Q: What does GGA-PBEsol give for SrCoO6I (P312, no. 149)?
A: The mean electron mass is 1.94 electron masses.

Task: estimate the r2SCAN+rVV10 result for Y3Si2 (R-3m, no. 166).
Answer: density of states within about 0.2 eV of the Fermi level 1.036 states/eV per atom

Q: What does PET-OMat-S (machine-learned potential) give for LiHgSeI (R3m, no. 160)?
A: The lowest optical phonon at the zone centre (negative if imaginary) is 24.67 cm⁻¹.

Task: estimate the HSE result for ordered Ca2NCl0.5I0.5 (P-6m2, no. 187) (-3% axial strain along [11-20] at fixed cross-section).
Answer: lowest optical phonon at the zone centre (negative if imaginary) 62.70 cm⁻¹

Task: estimate the PET-OMat-S (machine-learned potential) result for Cu2HgBrCl2I (P1, no. 1) (ε_biax = +0.8% in the (001) plane) (remark: without LO-TO splitting).
Answer: top optical phonon 221 cm⁻¹

Task: estimate the r²SCAN result for PNSe (I212121, no. 24) (remark: without LO-TO splitting).
Answer: top optical phonon 1104 cm⁻¹

Task: estimate the r²SCAN result for TiIrCoAl (F-43m, no. 216).
Answer: density of states within about 0.2 eV of the Fermi level 0.270 states/eV per atom, mean Fermi velocity 4.580 10⁵ m/s, spin polarisation near the Fermi level 99.90 % and largest spin moment on one atom 1.286 μB

Task: estimate the rVV10 result for silver tricyanomethanide (Ima2, no. 46) (remark: without LO-TO splitting).
Answer: top optical phonon 2228 cm⁻¹

Task: estimate the PET-MAD-S 1.6 (machine-learned potential) result for HfTi2Pt4Bi4 (I-42m) (remark: without LO-TO splitting).
Answer: top optical phonon 210 cm⁻¹

Q: What does GGA-PBEsol give for Zn3Ir (I4/mmm, no. 139)?
A: The volume is 13.4 Å³ per atom.

Q: What does PET-OMAD-S+D3(BJ) (machine-learned potential) give for cadmium gallium selenide (P-42m, no. 111)?
A: The volume is 24.2 Å³ per atom.
In the lab, CdGa2Se4 (I-4) shows a volume of 25.28 Å³/atom (diffraction).

Task: estimate the r²SCAN result for MgBiSe2Br (C2/m).
Answer: mean distance from the Bi site to its 5 nearest neighbours 2.929 Å

Q: What does GFN1-xTB (tight binding) give for ordered Ge0.25Si0.75 (P-4m2, no. 115) (at a pressure of 2 GPa) (remark: doubtful: the gap is so narrow that the bands may be crossed or inverted)?
A: The computed band gap is 0.10 eV.

Task: estimate the SCAN result for Fr4BiAsP4 (Fmm2, no. 42) (remark: doubtful: it includes the strain energy of another functional's geometry).
Answer: energy of mixing from Fr2AsP2 and Fr2BiP2 in the Fmmm structure 2.928 meV/atom

Task: estimate the GGA-PBEsol result for Rh2AuGe (P4/mmm).
Answer: volume 14.6 Å³ per atom

Task: estimate the r²SCAN result for Cu2ZnZrSe4 (I-4, no. 82).
Answer: volume 23.1 Å³ per atom